compound, space group, system, method, remark, result, expt.
Al2 Ni1 Pt1, I4/mmm, "neutral Pt-on-Ni antisite, 32-atom cell", DFT-PBEsol, -, DOS within ~0.4 eV of EF 0.396 states/eV per atom, -
ordered MgTe0.25Se0.75, P-43m, "As atom occupying a Se lattice site, 1 in 12", DFT (LDA), -, substitutional energy 2.9 eV, -
Mn1 Pd2, Pnma, "neutral Pd monovacancy (site 2 of 2), 24-atom cell", DFT-PBEsol, -, DOS within ~0.4 eV of EF 0.531 states/eV per atom; net spin magnetization integrated over the cell 0.058 Bohr magnetons; highest spin magnetic moment among all atomic sites 3.795 Bohr magnetons, -
Al2 Pd1, Fm-3m, "(311) slab, 8.9 Å film", DFT (LDA), -, work function φ 4.5 eV, -
O3 Ti1 Zn1, Pna2_1, -, DFT-r2SCAN, without LO-TO splitting, highest phonon wavenumber at q = 0 (without LO–TO splitting) 777 cm-1, -
Bi5 Sb1 Te6, P3m1, "neutral Bi monovacancy (site 2 of 5), 36-atom cell", PBE+D3(BJ), -, highest spin magnetic moment among all atomic sites 0.047 Bohr magnetons, -
ordered Sn0.125Si0.375Ge0.5, P-43m, -, PET-OMat-S (machine-learned potential), -, volume per atom 24 Å3/atom, -
Co1 Ni1 Pd2, Pmmm, -, EAM (force field), -, Hill shear modulus 56.32 GPa; polycrystalline Young's modulus (Hill) 152.5 GPa; VRH Poisson's ratio 0.354; isotropic aggregate VP 4.884 km s⁻¹; transverse elastic wave velocity in the polycrystal 2.324 km s⁻¹; ΘD (elastic) 329.7 K, -
Bi1 Ge1 Sb1 Se4, R3m, "two-dimensional structure, 1 layer", rev-vdW-DF2, -, mean nearest-neighbour distance 2.804 Å; out-of-plane distance between the outermost atoms 10.62 Å; lattice parameter along the a axis 4.030 Å, -
ordered Ta0.5Nb0.5C, P-6, "N atom occupying a C lattice site (next to 3 Nb and 2 Ta), 5.56% N", DFT-r2SCAN, "doubtful: the cells may differ in a second way, such as a distortion that only some of them made, so their differences needn't come from the stated change", lattice parameter along the a axis 5.309 Å; unit-cell parameter c 5.986 Å; mean distance between the dopant and its 5 nearest neighbours 2.176 Å; relative change in mean atomic volume -0.294 %, -
Ag2 Si2 Sr1, I4/mmm, "(100) slab, 8.6 Å film", SevenNet-0 (machine-learned potential), -, surface formation energy 0.7 J m⁻², -
Ag1 Cu1, C2/m, "(001) slab, 17.2 Å film", MACE-MPA-0 (machine-learned potential), -, surface formation energy 0.9 J m⁻², -
Cd1 O6 Sn5, Pm, "two-dimensional structure, 2 layers", DFT (LDA), doubtful, electron affinity χ 3.7 eV, -
ordered Mg2Si0.5Ge0.5, P4/mmm, -, PET-OMat-S (machine-learned potential), -, volume per atom 22 Å3/atom, -
Hf2 P1 S15 Sn6, Cm, close pair, DFT-r2SCAN, -, minimum P–P separation 2.400 Å, -
zinc-blende TiC, -, "(110) slab, 8.4 Å film", DFT-PBE, -, mean nearest-neighbour distance 1.998 Å; vertical distance between the film's topmost and bottommost nuclei 6.554 Å; shortest interatomic distance 1.979 Å, -
ordered Ga0.5Al0.5N, P3m1, "(11-20) slab, 7.9 Å film", DFT-PBEsol, -, ionisation energy 5.8 eV, -
La2Bi, I4/mmm, "(100) surface, 9.3 Å film", AM05, -, calculated band gap 0.0 eV, -
Ge1 O1, P4/nmm, "two-dimensional structure, 3 layers", r²SCAN+rVV10, -, electron affinity χ 3.6 eV, -
CsCl-type IrAl, -, "(110) slab, 6.3 Å film", DFT (LDA), -, DOS within ~0.2 eV of EF 0.535 states/eV per atom, -
RhAl3, Pm-3m, "(111) surface, 4.4 Å film", DFT-PBEsol, -, mean nearest-neighbour distance 2.675 Å; vertical distance between the film's topmost and bottommost nuclei 2.307 Å; shortest interatomic distance 2.667 Å, -
K1 Na1 Nb1 O6 Sb1, F-43m, -, SevenNet-0 (machine-learned potential), -, bulk modulus B 161 GPa, -
Ba1 Hf1 N2, R3m, "(11-20) slab, 3.6 Å film", DFT-PBE, -, calculated band gap 1.0 eV, "bulk Ba1 Hf1 N2 (P4/nmm): band gap 2.17 eV (polycrystal, optical absorption edge)"
Al4 Ba1 Ge3 Si1 Zr1, Pm, -, DFT-PBE, -, density 4.438 g/cc; mean nearest-neighbour distance 2.615 Å; lattice parameter along the a axis 7.005 Å; b-axis length 4.224 Å; unit-cell parameter c 7.365 Å; cell angle beta (conventional cell) 90.51 degrees, -